DFT results

- orthorhombic Ti₂NbN₃ in Pmmn: r²SCAN volume per atom 10 Å³/atom
- cubic BaTiO₃, (001) plane strained biaxially by -0.8%: GGA-PBE volumetric mass density 5.979 g/cm3, average nearest-neighbor distance 2.170 angstrom, minimum distance from O to its nearest neighbors 1.999 angstrom, distance from oxygen to the furthest atom in its first coordination sphere 2.027 angstrom, strain component in the direction normal to (001) 0.598 % [experimental value: unstrained BaTiO3 (cubic, Pm-3m): density 6.017 g/cm³ (above 393 K)]
- rhombohedral YAlSe₃ in R32: PBE0@PBE calculated smallest valence-to-conduction band gap at the same k-point 2.801 eV
- rock salt TiN in Fm3̄m, uniaxially strained by +1% along [001]: r²SCAN min. optical phonon freq. at Γ (imag. as negative) 490.9 1/cm
- hexagonal V₄BAsP in P6̄2m: GGA-PBE a-axis lattice constant 9.792 angstrom, unit-cell edge length c 3.221 angstrom
- orthorhombic Li₂CoCl₄ in Cmmm: GGA-PBE maximum site-projected spin moment 2.444 μB [experimental value: ordered moment 2.1 μB (for Co, 1.5 K, zero-field neutron powder diffraction)]
- orthorhombic Li₂NiCl₄ in Cmmm: PET-OMat-S (machine-learned potential) heat of formation -1.5 eV atom⁻¹
- CuAu-I ordered InGaAs2 in P-4m2, -1.5% uniaxial strain along [110]: AM05 min. optical phonon freq. at Γ (imag. as negative) 59.85 1/cm
- trigonal FeMoPBi in P3m1: GGA-PBE net spin moment 0.3 μB per atom
- monoclinic ordered Mg₀.₂₅Zn₀.₇₅O in Cm: PW91 directionally averaged hole effective mass (harmonic mean) 0.691 m₀
- monoclinic W₃MoSe₆Te₂ in Pm, (001) plane strained biaxially by -1.6%: PBE+D3(BJ) distance from selenium to the furthest atom in its first coordination sphere 2.535 angstrom, strain component in the direction normal to (001) 0.689 %
- MoO₃, free-standing 2D crystal: HSE03 calculated smallest valence-to-conduction band gap at the same k-point 3.860 eV
- tetragonal Sn₅MgO₆ in P4mm, (001) plane strained biaxially by +1.6%: PET-OMat-S+D3(BJ) (machine-learned potential) energy difference ΔE with respect to the unstrained lattice 4.257 meV atom⁻¹, mean biaxial stress (tension positive) 2.453 GPa
- NaSbSeTe, free-standing 2D crystal, uniaxial ε = -2.4% along the shortest lattice translation: r²SCAN+D3(BJ) E_vac − E_VBM 4.4 eV
- MnAl2O4 spinel in Fd-3m: rigid-ion Morse (force field) volume per atom 10 Å³/atom
- hexagonal Ni₂In, 10 GPa: vdW-DF-cx (remark: doubtful: the average over energy may be far from the value at the Fermi level itself, and can even change the other way) electronic density of states near the Fermi level (within about 0.2 eV) 0.650 states/eV per atom
- tetragonal SnWSe₅ in I4mm: LAK electronic density of states near the Fermi level (within about 0.2 eV) 0.403 states/eV per atom
- 8H-SiC, ε_biax = +1.6% in the (101̄0) plane, all other strains zero: GGA-PBEsol CBM effective mass 0.38 m₀ [experimental value: unstrained SiC (α, P63mc): electron mass 0.6 m_e (averaged effective mass)]
- orthorhombic RuCo₂NiSi₈ in Cmmm, (001) plane strained biaxially by +2%: GGA-PBEsol a-axis lattice constant 7.764 angstrom, lattice constant b 11.22 angstrom, unit-cell edge length c 3.708 angstrom, volumetric mass density 5.164 g/cm3, average nearest-neighbor distance 2.331 angstrom, minimum distance from Co to its nearest neighbors 2.309 angstrom
- monoclinic ordered Zr₀.₅Hf₀.₅Si₂ in P2/c: SevenNet-0 (machine-learned potential) min. optical phonon freq. at Γ (imag. as negative) 75.09 1/cm
- trigonal ordered In₀.₅Ga₀.₅N in P3m1, (0001) plane strained biaxially by +1%: SevenNet-l3i5 (machine-learned potential) min. optical phonon freq. at Γ (imag. as negative) 109.9 1/cm
- rhombohedral SnGeSSe in R3m: r²SCAN (remark: doubtful) directionally averaged hole effective mass (harmonic mean) 0.334 m₀
- monoclinic ordered Sn₀.₅Ge₀.₂₅Si₀.₂₅ in C2/m, (100) plane strained biaxially by +3%: PET-MAD-S 1.6 (machine-learned potential) volume per atom 29 Å³/atom
- tetragonal Cs₂CrCl₄ in I4/mmm, (001) plane strained biaxially by +2%: GGA-PBEsol electronic density of states at the Fermi level N(EF) 0.114 states/eV per atom, spin polarization near the Fermi level 100 %, maximum site-projected spin moment 3.636 μB, energy difference ΔE with respect to the unstrained lattice 3.054 meV atom⁻¹, mean biaxial stress (tension positive) 0.909 GPa